TaPd2Pt (space group P4/mmm), on the lattice of VPd2Pt | HISS | D(E) averaged from about 0.2 eV below to about 0.2 eV above E_F: 0.963 states/eV per atom | mean Fermi velocity ⟨v_F⟩: 3.040 10⁵ m/s
SnBi2Se2Te2 (space group R3m) | vdW-DF2 | average volume per atom: 36.3 Å³ per atom
HfCuSi2 (space group P4/nmm), -2.4% biaxial strain in the (001) plane | PET-OMat-S (machine-learned potential) (remark: without LO-TO splitting) | maximum zone-center phonon frequency (no LO-TO splitting): 361 cm-1
NaMgZnBO3Br2 (space group R3) | PBE0 | theoretical direct band gap: 6.099 eV | polycrystalline shear modulus in the Voigt-Reuss-Hill approximation: 14.04 GPa | VRH-averaged elastic modulus E: 37.07 GPa | second-order elastic constant C11: 87.44 GPa | second-order elastic constant C12: 33.47 GPa | second-order elastic constant C13: 17.85 GPa
ZrSSe (space group P3m1) | LDA | theoretical bandgap: 0.24 eV; vs observed: ZrSSe (alloy, P-3m1): band gap 1.32 eV (optical absorption)
InNi2Sn (space group P4/mmm) | AM05 | formation energy from the elements: -0.05 eV per atom
In4SbPBi2 (space group I-4) | r²SCAN | average volume per atom: 34.1 Å³ per atom
FePd2Cu (space group P4/mmm) | r2SCAN+SOC | net spin moment: 0.94 μB/atom
HgZn8 (space group I4/mmm) | GAM | wavenumber of the lowest-lying optical phonon at the Brillouin zone centre (negative if imaginary): 76.95 cm-1
VCo3Al2 (space group P4/mmm), on the lattice of VCo3Ga2 | PBEsol | wavenumber of the lowest-lying optical phonon at the Brillouin zone centre (negative if imaginary): 138.5 cm-1
ordered MgBr0.25Cl0.25I1.5 (space group Cm) | r2SCAN+D3(BJ)-ATM | effective mass of electrons: 0.48 m₀
1T-chromium disulfide | r2SCAN+rVV10 | net spin moment: 0.71 μB/atom
digallium monoxide (Ga2O) (space group P63mc) | optB86b-vdW | D(E) averaged from about 0.2 eV below to about 0.2 eV above E_F: 0.130 states/eV per atom
ordered In0.25Ga0.25Al0.5P (space group P-42m) | PBEsol | average volume per atom: 21.5 Å³ per atom
Ge3Si4C7 (space group R3m) | HSE06 | theoretical bandgap: 2.66 eV
Mn2NiPt9 (space group P-3m1) | v2-sregTM | net spin moment: 0.82 μB/atom